## Ni3Si [Pm-3m]
optB88-vdW results
formation enthalpy: -0.4 eV atom⁻¹
expt.: formation enthalpy = -35.5 kcal/mol, or -0.385 eV/atom (298 K)

## KSbSe2 [P-1]
rVV10 results
unit-cell edge length a: 6.462 Å
unit-cell edge length b: 6.463 Å
length of lattice vector c: 12.621 Å
angle between the b and c axes: 98.74 deg
∠(a, c): 98.49 deg
lattice angle γ: 102.13 deg

## BaCuSeF [P4/nmm]
PBE0 results
calculated band gap: 3.3 eV
expt.: band gap = 3.0 eV (298 K, bulk sample, undoped)

## half-Heusler TiPtSn
DFT-HSE06 results
calculated smallest direct band-gap energy Eg,dir: 2.20 eV

## A15 V3Ga
RPBE results
unit-cell edge length a: 4.825 Å
expt.: a = 4.815 Å (Cr3Si type (A15))

## α-VIr [Cmmm]
SCAN results
formation enthalpy: -0.7 eV atom⁻¹

## Ba2Cu3O4Cl2 [I4/mmm]
PBE0 results
average volume per atom: 20 Å³/atom
expt.: volume = 19.10 Å³/atom (diffraction)

## Pb3BiV3O12 [Cc]
DFT-r2SCAN results
binding energy per atom relative to free atoms: 5.20 eV atom⁻¹